Calculated properties

WO3 (space group Cmcm)
functional: DFT-LDA
formation energy per atom: -2.53 eV atom⁻¹
experiment: WO3 (P21/c): formation enthalpy -2.184 eV/atom (single crystal, 298.15 K, bomb calorimetry)

beta-MnO2 (space group P42/mnm), -1% biaxial strain in the (001) plane
functional: PET-OMat-S (machine-learned potential)
volume: 9.6 Å³ per atom
experiment: unstrained MnO2 (P42/mnm): volume 9.30 Å³/atom (diffraction)